compound, space group, case, method, remark, calculated band gap [eV], measured
AlCo2GaPd2Ti2, P-4m2, in the Mn2Co2Pd2GaAl lattice, PBEsol, -, 0.00, -
MgNi5Al2, I4/mmm, -, r2SCAN, -, 0.00, -
C6H12N2Te4Sn, C2/c, -, HSE06, -, 2.17, -
Hf3NbO8, Cmmm, "+2% strain along the [001] axis, no transverse cell relaxation", PBEsol+DMFT, -, 0.61, -
Al6CoGe2, P-6, -, r2SCAN, -, 0.00, -
SeO3, P-421c, at 2 GPa, LAK, -, 3.15, -
rock-salt cadmium oxide, -, ε_biax = +1% in the (001) plane, HSE06, -, 0.81, "unstrained CdO (Fm-3m): band gap = 0.84 eV (100 K, thermoreflectance)"
Sc4CuO7, C2/m, -, HSE06, -, 0.00, -
F6NiSb, R-3, at 6 GPa, r2SCAN, -, 0.00, -
P2PdRhZr4, Pm, -, HSE06, -, 0.00, -
MnO3Zn, Cmcm, -, PBEsol, -, 0.00, -
AgCu6Ni, Pmm2, ε_biax = +2% in the (010) plane, PBEsol+DMFT, -, 0.00, -
gallium trichloride, P-1, at 8 GPa, r2SCAN+D3(BJ), -, 3.56, -
Li4Hf2Se5S, Pm, -, HSEsol, -, 1.58, -
Pd3Y2Zn, P4/mmm, "(001)-plane biaxial strain: +2%, cell clamped out of plane", r2SCAN, -, 0.00, -
iridium trioxide, R-3c, -, LAK, -, 0.00, -
HfRe2S3Se2Te, Cm, "-2.4% biaxial strain in the (001) plane, other dimensions held", HSE06, -, 0.98, -
cesium hydride, Pm-3m, ε_biax = +2% in the (111) plane, r2SCAN, -, 3.09, CsH (Fm-3m): band gap = 4.4 eV (at zero pressure)
BaAg2AlTe4, I-42m, -, HISS, -, 0.00, -
chalcopyrite CuAlS2, I-42d, +2% biaxial strain in the (110) plane, DD-PBE0, -, 2.88, "unstrained CuAlS2 (chalcopyrite, I-42d): band gap = 3.5 eV (298 K)"
vanadium monoselenide, P6_3/mmc, ε_biax = +2.4% in the (10-10) plane, PBEsol, not the ground state, 0.00, -
MgO12V5, C2, uniaxially strained by +2% along [100], HSE06, -, 1.29, -
Ag2GeMgSe4, C2, -, BLYP, -, 0.55, -
Al2GeMgO6, R3, -, HSE06, -, 6.51, -